formula; symmetry; system; functional; remark; result; experiment
Hf2ZrS5Se; -; two-dimensional crystal; SCAN; -; ionization energy 6.46 eV; -
rhombohedral nickel subsulphide; R32; +3.6% biaxial strain in the (11-20) plane, other dimensions held; DFT (LDA); -; "density of states within about 0.2 eV of the Fermi level 0.409 states/eV per atom; energy relative to the unstrained cell 34.63 meV/atom; mean in-plane stress, positive in tension 11.32 GPa"; -
orthorhombic MoVN2; Pmm2; -; SCAN; -; volume 9.3 Å³/atom; -
trigonal ordered Hf0.5Ti0.5O; P321; -; DFT-PBEsol; -; volume 11.2 Å³/atom; -
hexagonal Sc2CuSiN4; P-6m2; -; PET-OMAD-S (machine-learned potential); -; volume 11.4 Å³/atom; -
orthorhombic titanium(III) oxychloride; Pmmn; -3% biaxial strain in the (001) plane; r2SCAN+D3(BJ); -; "longest distance from Ti to its first shell of neighbours 2.091 Å; strain normal to the (001) plane 3.840 %"; -
trigonal Pt2Pd3Ge2V3; P3m1; -; DFT-PBEsol; -; net moment 0.21 μB/atom; -
tetragonal molybdenum dioxide; P4_2nm; on the lattice of MnO2; DFT-PBE; -; density of states within about 0.4 eV of the Fermi level 0.595 states/eV per atom; -
tetragonal ZrSnTe; P4/nmm; -; DFT (r2SCAN); -; volume 24.6 Å³/atom; -
La2ScAlO6; I4/m; -; DFT-PBEsol; -; volume 11.9 Å³/atom; -
trigonal ordered In0.5Al0.5N; P3m1; -4.5% uniaxial strain along [0001], other dimensions held; DFT-PBEsol; doubtful; static permittivity 10.1; -
B6O; R-3m; +1.6% uniaxial strain along [1-100], other dimensions held; r2SCAN+rVV10; doubtful; hole mass (harmonic mean over directions) 0.499 m_e; -
rhombohedral ordered Ga0.6Al0.4N; R3m; +0.75% biaxial strain in the (0001) plane; DFT-PBEsol; -; volume 11.1 Å³/atom; -
TiO2; P3121; -0.5% uniaxial strain along [0001]; WC; -; volume 19.5 Å³/atom; unstrained TiO2 (P42/mnm): volume 10.40 Å³/atom (diffraction)
body-centered tetragonal tin; I4/mmm; +2.4% biaxial strain in the (110) plane; LAK; doubtful; energy relative to the unstrained cell 2.657 meV/atom; -
trigonal CdMn3Se4; P-3m1; at 1.5 GPa; DFT-PBEsol; -; largest spin moment on one atom 4.365 μB; -
rhombohedral indium(III) phosphide; R-3m; -; PBE+D3(BJ); -; volume 25.9 Å³/atom; InP (F-43m): volume 25.41 Å³/atom (diffraction)
PtNiGeSi; Pmc21; -; MACE-MPA-0 (machine-learned potential); -; volume 14.5 Å³/atom; -
orthorhombic PtFeRu2O6; Cmmm; -; PBE+U; -; volume 11.6 Å³/atom; -
tetragonal BaFe2PbO6; P4/mmm; -0.8% biaxial strain in the (001) plane; MACE-MPA-0 (machine-learned potential); -; "energy relative to the unstrained cell 1.002 meV/atom; mean in-plane stress, positive in tension -1.570 GPa"; -
tetragonal RhPtAl2; P4/mmm; -; DFT-PBEsol; -; energy of formation -0.99 eV/atom; -
trigonal ordered Ta0.5Nb0.5P; P3m1; -; DFT (r2SCAN); -; energy of formation -0.22 eV/atom; -
1T-SnSe2; P-3m1; -; PBE+D3(BJ); -; "lattice constant a 3.841 Å; lattice constant c 6.005 Å; density 5.987 g/cm³; mean distance to the nearest neighbour 2.731 Å"; a = 3.81, c = 6.14 Å (single crystal), density 6.01 g/cm³ (trigonal)
rhombohedral ordered In0.4Ga0.6P0.2As0.8; R3m; -; DFT (LDA); -; volume 23.8 Å³/atom; -